Calculated properties

Calculations on a Mn_Si center in thortveitite-type scandium disilicate (1 of 6 replaced) with RS-DDH yield a theoretical maximum gap around the Fermi energy of 3.952 eV, a theoretical energy of the lowest unoccupied state relative to the highest occupied state of 3.952 eV, a net magnetic moment of the simulation cell (spin only) of 3 Bohr magnetons and a maximum spin magnetic moment on a single atom of 2.750 Bohr magnetons. With PBEsol+D3(BJ), we obtain for a Pb_Na center (site 3 of 3) in InNa3Cl6 (space group R3, rhombohedral) (1 of 9 replaced) a theoretical maximum gap around the Fermi energy of 2.192 eV and a theoretical energy of the lowest unoccupied state relative to the highest occupied state of 0.330 eV. Calculations on a Mo_Nb center in cation-ordered rock salt lithium orthoniobate (1 of 4 replaced) with PBEsol yield a theoretical maximum gap around the Fermi energy of 3.168 eV and a theoretical energy of the lowest unoccupied state relative to the highest occupied state of 0.000 eV. With HSE06, we obtain for an O_F center in Y2SrF8 (space group P4/mmm, tetragonal) (1 of 24 replaced) a theoretical maximum gap around the Fermi energy of 4.075 eV, a theoretical energy of the lowest unoccupied state relative to the highest occupied state of 4.075 eV, a net magnetic moment of the simulation cell (spin only) of 1 Bohr magnetons and a maximum spin magnetic moment on a single atom of 0.906 Bohr magnetons. Calculations on a Pd_Zn center in ZnV2O6 (zinc metavanadate) (space group C2, monoclinic) (1 of 4 replaced) with HSE06 (remark: doubtful: this method may have relaxed the cell to another structure than the given one) yield a theoretical maximum gap around the Fermi energy of 2.585 eV and a theoretical energy of the lowest unoccupied state relative to the highest occupied state of 2.585 eV. Experimentally, undoped ZnV2O6 (C2/m) has a band gap of 2.09 eV (powder, diffuse reflectance). With HSE12, we obtain for an O_i^0 center in Na2GeO3 (sodium germanate) (space group Cm, monoclinic) (36-atom host supercell) a theoretical maximum gap around the Fermi energy of 4.696 eV and a theoretical energy of the lowest unoccupied state relative to the highest occupied state of 4.696 eV. Calculations on coesite (silica) with PBEsol yield a theoretical maximum gap around the Fermi energy of 5.586 eV and a theoretical energy of the lowest unoccupied state relative to the highest occupied state of 5.586 eV. In experiments on SiO2 (phase not stated), the band gap is 9.0 eV (300 K). With HSE06, we obtain for an Ag_Mo center in tetragonal strontium molybdate (1 of 4 replaced) (remark: doubtful) a theoretical maximum gap around the Fermi energy of 1.572 eV. Calculations on a V_As^0 center in AlGa2BAs4 (space group P-42m, tetragonal) (64-atom host supercell) with HSE06 yield a theoretical maximum gap around the Fermi energy of 0.944 eV and a theoretical energy of the lowest unoccupied state relative to the highest occupied state of 0.000 eV. With SCAN+rVV10, we obtain for BiTl2LaSe4 (space group P2/m, monoclinic) a theoretical maximum gap around the Fermi energy of 0.690 eV and a theoretical energy of the lowest unoccupied state relative to the highest occupied state of 0.690 eV. With HSE06, we obtain for a La_Sr^0 center (site 2 of 2) in LaSr2NaS4 (space group P2/m, monoclinic) (32-atom host supercell) a theoretical maximum gap around the Fermi energy of 2.628 eV and a theoretical energy of the lowest unoccupied state relative to the highest occupied state of 0.000 eV. With HSE06, we obtain for Zn substituting for Ge (site 3 of 3) in CaGe2O5 (space group P-1) (1 in 8) (remark: doubtful) a theoretical maximum gap around the Fermi energy of 1.856 eV, a theoretical energy of the lowest unoccupied state relative to the highest occupied state of 1.856 eV, a net magnetic moment of the simulation cell (spin only) of 2 Bohr magnetons and a maximum spin magnetic moment on a single atom of 0.547 Bohr magnetons. With HSE06, we obtain for Ge11Si (space group C2) a theoretical maximum gap around the Fermi energy of 0.800 eV and a theoretical energy of the lowest unoccupied state relative to the highest occupied state of 0.800 eV. Calculations on HgO (mercuric oxide) (space group C2/c, monoclinic) with HSE06+D3(BJ) yield a theoretical maximum gap around the Fermi energy of 2.546 eV and a theoretical energy of the lowest unoccupied state relative to the highest occupied state of 2.546 eV. Experiment gives HgO (Pnma) a band gap of 2.2 eV. With DD-PBE0, we obtain for chalcopyrite copper gallium sulfide (space group I-42d, tetragonal) a theoretical maximum gap around the Fermi energy of 1.887 eV and a theoretical energy of the lowest unoccupied state relative to the highest occupied state of 1.887 eV. In the lab, it shows a band gap of 2.4 eV (chalcopyrite). Calculations on a Mg_Zn^0 center in ZnCd2MgSe4 (space group P-42m, tetragonal) (32-atom host supercell) with DD-r²SCANH yield a theoretical maximum gap around the Fermi energy of 2.716 eV and a theoretical energy of the lowest unoccupied state relative to the highest occupied state of 2.716 eV. With DD-r²SCANH, we obtain for a V_Ca^0 center (8-fold site) in Ca2AsH (space group Cmcm, orthorhombic) (32-atom host supercell) a theoretical maximum gap around the Fermi energy of 2.004 eV and a theoretical energy of the lowest unoccupied state relative to the highest occupied state of 0.000 eV. Calculations on a Br_O center in ilmenite-type magnesium titanate (1 of 24 replaced) with HSE06 yield a theoretical maximum gap around the Fermi energy of 2.864 eV, a theoretical energy of the lowest unoccupied state relative to the highest occupied state of 1.999 eV, a net magnetic moment of the simulation cell (spin only) of 1 Bohr magnetons and a maximum spin magnetic moment on a single atom of 0.406 Bohr magnetons. Experiment gives undoped MgTiO3 (R-3) a band gap of 3.7 eV (298 K). Calculations on B substituting for Si (site 1 of 2) in MgCdSi2P4 (space group I-4) (1 in 8) with rSCAN yield a theoretical maximum gap around the Fermi energy of 1.574 eV and a theoretical energy of the lowest unoccupied state relative to the highest occupied state of 0.000 eV. Calculations on Cd2Zn5S6Te (space group R3m) with HSE06 yield a theoretical maximum gap around the Fermi energy of 1.034 eV and a theoretical energy of the lowest unoccupied state relative to the highest occupied state of 1.034 eV. With M06-SX, we obtain for a neutral K vacancy (8-fold site) in K3CrO8 (space group I-42m) (24-atom cell) a theoretical maximum gap around the Fermi energy of 2.905 eV, a theoretical energy of the lowest unoccupied state relative to the highest occupied state of 0.284 eV, a net magnetic moment of the simulation cell (spin only) of 1 Bohr magnetons and a maximum spin magnetic moment on a single atom of 1.792 Bohr magnetons. Calculations on SrKSb (space group P63/mmc, hexagonal) with DD-r²SCANH (remark: doubtful: the step to a band edge, which was taken from another method's bands, may not hold here) yield a theoretical maximum gap around the Fermi energy of 1.483 eV and a theoretical energy of the lowest unoccupied state relative to the highest occupied state of 1.483 eV. Calculations on a Cr_V center in V2SrO5 (space group Pmmn, orthorhombic) (1 of 8 replaced) with HSE06 yield a theoretical maximum gap around the Fermi energy of 2.682 eV, a theoretical energy of the lowest unoccupied state relative to the highest occupied state of 2.682 eV, a net magnetic moment of the simulation cell (spin only) of 1 Bohr magnetons and a maximum spin magnetic moment on a single atom of 1.644 Bohr magnetons. With RS-DDH, we obtain for an As_O center (next to 1 Si) in sillimanite (Al2SiO5) (space group Pnma, orthorhombic) (1 of 20 replaced) (remark: doubtful) a theoretical maximum gap around the Fermi energy of 3.168 eV. As measured, undoped Al2SiO5 (Pnma) has a band gap of 9.1 eV (single crystal, XPS valence edge plus core-level electron energy loss onset). With optB88-vdW, we obtain for a H_i^0 center in IrNaK2Cl6 (space group I4/m, tetragonal) (30-atom host supercell) a theoretical maximum gap around the Fermi energy of 1.280 eV and a theoretical energy of the lowest unoccupied state relative to the highest occupied state of 0.410 eV. With PBEsol, we obtain for a Se_O center in a sheet of LaOAt (1 of 8 replaced) a theoretical maximum gap around the Fermi energy of 2.708 eV and a theoretical energy of the lowest unoccupied state relative to the highest occupied state of 2.708 eV. Calculations on a Sb_As center (site 4 of 4) in GaIn4PAs4 (space group Cm, monoclinic) (doped with 12.5% antimony) with r²SCANh+SOC yield a theoretical maximum gap around the Fermi energy of 0.632 eV and a theoretical energy of the lowest unoccupied state relative to the highest occupied state of 0.632 eV. With LDA, we obtain for a Sb_Hg center in wurtzite-stannite HgCu2SiSe4 (1 of 4 replaced) a theoretical maximum gap around the Fermi energy of 0.211 eV and a theoretical energy of the lowest unoccupied state relative to the highest occupied state of 0.000 eV. With mTASK, we obtain for a Pt_Se^0 center (site 3 of 4) in a sheet of PtHf2Se4Te2 (27-atom host supercell) a theoretical maximum gap around the Fermi energy of 0.366 eV and a theoretical energy of the lowest unoccupied state relative to the highest occupied state of 0.366 eV. Calculations on a V_Te^0 center (site 1 of 4) in Cd5MgTe6 (space group R3, rhombohedral) (24-atom host supercell) with HISS yield a theoretical maximum gap around the Fermi energy of 1.917 eV and a theoretical energy of the lowest unoccupied state relative to the highest occupied state of 1.917 eV. Calculations on LiH3NI (space group P21, monoclinic) with DD-PBE0 yield a theoretical maximum gap around the Fermi energy of 6.772 eV and a theoretical energy of the lowest unoccupied state relative to the highest occupied state of 6.772 eV. With PBEsol, we obtain for a Ca_Ag center in delafossite silver indium oxide (space group R-3m, rhombohedral) (1 of 7 replaced) a theoretical maximum gap around the Fermi energy of 0.440 eV and a theoretical energy of the lowest unoccupied state relative to the highest occupied state of 0.000 eV. As measured, undoped AgInO2 (3-layer polytype, R-3m) has a band gap of 2.05 eV (powder, diffuse reflectance).